We ran r2SCAN on fluorite-type CoSi2 [Fm-3m] and found that its ΔE_f is -0.4 eV per atom. In experiments on CoSi2 (Fm-3m), the formation enthalpy is -103 kJ/mol. When geikielite (MgTiO3) is calculated with r2SCAN, the ΔE_f is -3.2 eV per atom. When MgTiO3 (R-3) is measured, the formation enthalpy is -1572.8 kJ/mol, or -3.2602 eV/atom (geikelite, 298.15 K). When AgIO3 [Pca21] is calculated with optB86b-vdW, the ΔE_f is -0.4 eV per atom. As measured, it has a formation enthalpy of -0.3547 eV/atom (298 K). We ran PBE0 on ReSi [P213] and found that its ΔE_f is -0.4 eV per atom. In the lab, it shows a formation enthalpy of -10.2 kcal/mol (cubic). We ran PBEsol on CaC2-type KO2 and found that its ΔE_f is -0.9 eV per atom. In experiments on it, the formation enthalpy is -284.93 kJ/mol, or -0.98437 eV/atom (298 K). When Ba6Al4(B6O13)(B6O14)(BO3)2 [P-1] is calculated with r²SCAN+D3, the ΔE_f is -3.0 eV per atom. When NbI5 [P-1] is calculated with r²SCANh, the ΔE_f is -0.6 eV per atom. Measurements on NbI5 (phase not stated) find a formation enthalpy of -270.47 kJ/mol (298 K). We ran optB86b-vdW on CaMg2Bi2 [P-3m1] and found that its ΔE_f is -0.6 eV per atom. When Sr(N3)2 [Fddd] is calculated with B3LYP, the ΔE_f is -0.1 eV per atom. In the lab, it shows a formation enthalpy of 8.8 kJ/mol, or 0.013 eV/atom (298 K). When ZrCl3 [P63/mcm] is calculated with HSE06+D3, the ΔE_f is -2.0 eV per atom. Measurements on ZrCl3 (trigonal, P-3m1) find a formation enthalpy of -714.2 kJ/mol (298 K). We ran PBEsol on tetragonal CsPb2Br5 [I4/mcm] and found that its ΔE_f is -1.2 eV per atom. When CrP4 [C2/c] is calculated with LDA, the ΔE_f is -0.4 eV per atom. We ran B3LYP on L21-Ni2TiAl and found that its ΔE_f is -0.7 eV per atom. When InBr [Cmcm] is calculated with BEEF-vdW, the ΔE_f is -0.8 eV per atom. In experiments on InBr (Cmcm), the formation enthalpy is -175.3 kJ/mol, or -0.9084 eV/atom (298.15 K). When wurtzite BeO is calculated with vdW-DF2, the ΔE_f is -3.1 eV per atom. Experiment gives it a formation enthalpy of -610.9 kJ/mol (298 K). We ran BEEF-vdW, with its ensemble's spread on NaFeO2 [Pna21] and found that its ΔE_f is -1.6 eV per atom. When it is measured, the formation enthalpy is -698.3 kJ/mol (orthorhombic, 298 K). We ran HSE06 on antifluorite Rb2O [Fm-3m] and found that its ΔE_f is -0.9 eV per atom. Experimentally, it has a formation enthalpy of -339 kJ/mol (298 K). When Ba5Ta4O15 [P-3m1] is calculated with r²SCAN0, the ΔE_f is -3.3 eV per atom. When antifluorite Na2S [Fm-3m] is calculated with HSE06, the ΔE_f is -1.2 eV per atom. Experiment gives it a formation enthalpy of -365 kJ/mol (298 K, thermochemical tables). We ran PET-OMat (a learned potential that was trained on PBE), at its own relaxed structure and not DFT's on monoclinic GaTe [C2/m] and found that its ΔE_f is -0.4 eV per atom. In experiments on GaTe (C2/m), the formation enthalpy is -78.8 kJ/mol (298 K, calorimetry). We ran rev-vdW-DF2 on Fe3Al2Si4 [Cmcm] and found that its ΔE_f is -0.4 eV per atom. We ran vdW-DF2 on KEuPSe4 [P21/m] and found that its ΔE_f is -1.0 eV per atom. We ran PBE on CdCr2Se4 spinel and found that its ΔE_f is -0.6 eV per atom. When Mn3B4 [Immm] is calculated with RPBE, the ΔE_f is -0.4 eV per atom. As measured, it has a formation enthalpy of -236.4 kJ/mol (orthorhombic, 298 K).